Computed values

| formula | space group | experiment | functional | atomic volume [A^3/atom] |
|---|---|---|---|---|
| Cu3Te2 | P21/m | - | r²SCAN | 19.9 |
| Ni2TiSr | P4/mmm | - | r²SCAN | 17.6 |
| Sc3Pd7Si4 | C2/m | - | r²SCAN | 15.8 |
| GaCuSr2O3S | P4/nmm | - | r²SCAN | 14.7 |
| ZnPdYGe2 | I-4m2 | - | r²SCAN | 18.0 |
| C9H8INO2S | P-1 | volume = 12.69 Å³/atom (298 K, diffraction) | r2SCAN+rVV10 | 11.8 |
| NbZrCAs | P-3m1 | - | r²SCAN | 15.3 |
| PuBa2LiO6 | Fm-3m | - | r²SCAN | 14.5 |
| ScPdAs | P63mc | - | r²SCAN | 17.7 |
| ZnAg3Mg6 | P21/m | - | r²SCAN | 18.6 |
| Sc2PbSe4 | Pnma | - | r2SCAN+rVV10 | 24.4 |
| antimony pentachloride | P21/c | volume = 27.27 Å³/atom (diffraction) | r2SCAN+rVV10 | 26.9 |
| Pt3NiFe4 | C2/m | - | r²SCAN | 13.3 |
| RbLi3Pa4O12 | Im-3 | - | r²SCAN | 13.9 |
| CH2ClI | Pna21 | volume = 20.71 Å³/atom (180 K, diffraction) | r2SCAN+rVV10 | 19.3 |
| Mn2InGaO6 | R3 | - | r2SCAN+U | 10.7 |
| Ga9Ir2Ba | P6/mmm | - | r²SCAN | 19.2 |
| C9H13ClCuN2O3 | P21 | - | r2SCAN+rVV10 | 9.3 |
| UMnRbSe3 | Cmcm | - | r2SCAN+rVV10 | 29.0 |
| LaSc2Ir2 | I4/mmm | - | r²SCAN | 22.0 |
| Na3UPu2S6 | C2/m | - | r²SCAN | 23.9 |
| Pd5AuIn4 | P4/mmm | - | r²SCAN | 17.2 |
| BaZn2GaGe | I4mm | - | r²SCAN | 21.7 |
| NbCa5N5 | Pbcm | - | r²SCAN | 16.2 |
| Zn4Cu8Sc | I4/mmm | - | r²SCAN | 13.1 |
| Ga2Ni2Ba | Fddd | - | r²SCAN | 20.2 |
| C14H12ClNO | Pc | - | r2SCAN+rVV10 | 9.5 |
| In5CaS8 | F-43m | - | r2SCAN+rVV10 | 24.2 |
| Al3GaZn3 | P63/m | - | r²SCAN | 15.6 |
| MnMgSiO5 | P-1 | - | r2SCAN+U | 9.9 |
| USrRb2Se4 | P2/m | - | r2SCAN+rVV10 | 32.6 |
| VMn3Na3Se8 | R-3m | - | r²SCAN | 22.3 |